Simulation summary

Calculations on a (100)-cut slab of Fe-Co-Ni compound Fe2Co4Ni (about 10 Å thick (on the ordered crystal's own axes), with Ir for the outermost Co) with r2SCAN yield an E_vac − E_F of 5.21 eV.
With PBEsol, we obtain for GeSi2N4(010) (P2_1/m) (7.4 Å film) an ionisation energy of 5.83 eV.
Calculations on CdZn2S2Se(100) (I-4m2) (9.9 Å film) with PET-MAD-S 1.6 (machine-learned potential) yield an E_surf of 0.46 J/m².
With PBE, we obtain for an Al dopant on a Zn site in CZTS (I-42m) (1 in 4) (remark: doubtful) a net spin magnetic moment per cell of 0.459 μB and a maximum local spin moment of 0.044 μB.
With PBEsol, we obtain for Ca6Ge2SO (C2/m) an incompressibility of 50 GPa.
Calculations on Si10C8SnGe (P1) with PET-OMat-S (machine-learned potential) yield a mean atomic volume of 12.9 Å3/atom.
Calculations on a P dopant on a S site in SnPtSSe3 (P3m1) (1 in 4) with SevenNet-0 (machine-learned potential) (remark: doubtful: it includes the strain energy of another functional's geometry) yield a substitutional energy of 1.08 eV.
Calculations on a sheet of 2H-TaS2 (P63/mmc) (1 layer) with LDA yield a density of states N(E) averaged over approximately E_F ± 0.2 eV of 0.741 states/eV per atom.
With r2SCANh, we obtain for ordered Sr0.25Ca0.25Ba0.5ZrO3 (I4/mmm) (remark: doubtful: it includes the strain energy of another functional's geometry) an excess enthalpy over a mechanical mixture of P4/mmm SrBaZr2O6 and P4/mmm CaBaZr2O6 of 0.365 meV/atom.
Experiment gives bulk Ga2O3 (β, C2/m) an optical gap of 4.7 eV (single crystal, (100) face, UV transmission). Calculations on β-gallium(III) oxide(100) (C2/m) (6.0 Å film) with PBE yield a calculated bandgap energy of 2.20 eV.
Calculations on a two-dimensional crystal of boron phosphide (P6_3/mmc) (1 layer) with HSE06 yield an electron affinity (EA) of 4.07 eV.
In the lab, bulk GaAs (cubic, F-43m) shows a band gap of 1.42 eV (direct). Calculations on gallium arsenide(110) (12.2 Å film) with PBE yield a calculated direct gap E_g,dir of 0.864 eV.
Calculations on C substituting for N (next to 3 Sc and 3 Y) in YSc2In2N5 (R-3m) (20% C) with PBEsol yield a cell parameter a of 3.284 Å, a cell parameter along the c axis of 40.59 Å, a ⟨d⟩ from the doped site to its 6 NNs of 2.408 Å and a volume change per atom of 2.262 %.
With PBEsol, we obtain for orthorhombic zinc silicon nitride(010) (6.2 Å film) an electron affinity (EA) of 3.71 eV.
Calculations on a neutral Te-site vacancy (site 1 of 3) in ordered Bi2Se1.5Te1.5 (Cm) (30-atom cell, from the pure elements) with rVV10 yield a formation energy of 1.56 eV.
Calculations on a Te dopant on an I site (next to 2 Cd) in ordered Cd0.5Mg0.5BrI (Pmm2) (1 in 8) with LDA (remark: doubtful) yield a net spin magnetic moment per cell of 0.268 μB and a maximum local spin moment of 0.203 μB.
With r2SCAN, we obtain for a (010)-cut slab of iron diantimonide (about 13 Å thick) (remark: doubtful) an E_vac − E_F of 4.78 eV.
Calculations on the (010) surface of Cd3HgS2Se2 (Cm) (4.3 Å film) with PBE yield an electron affinity (EA) of 3.91 eV.
Calculations on Ga2AlNP2(010) (Cm) (5.5 Å film) with PBE yield an electron affinity (EA) of 4.60 eV.
In the lab, CdTe (phase not stated) shows an ionisation energy of 5.78 eV (photothreshold). With LDA, we obtain for hexagonal cadmium telluride(10-10) (8.1 Å film) an ionisation energy of 5.58 eV.
As measured, bulk CuInSe2 (chalcopyrite, I-42d) has a band gap of 1.04 eV (single crystal, 300 K, spectroscopic ellipsometry). Calculations on the (11-20) surface of CuInSe2 (P3m1) (8.1 Å film) with PBEsol yield a calculated bandgap energy of 0.69 eV.
With PBEsol, we obtain for wurtzite mercury sulfide(11-20) (P6_3mc) (6.2 Å film) (remark: doubtful: the cells may differ in a second way, such as a distortion that only some of them made, so their differences needn't come from the stated change) an E_surf of 0.21 J/m².
When AgInTe2 (I-42d) is measured, the formation enthalpy is -123 kJ/mol. With PBEsol, we obtain for chalcopyrite silver indium telluride a ΔE_f of -0.22 eV/atom.
Calculations on ordered InP0.8Sb0.2(11-20) (R3m) (4.2 Å film) with PBEsol yield an ionisation energy of 5.26 eV.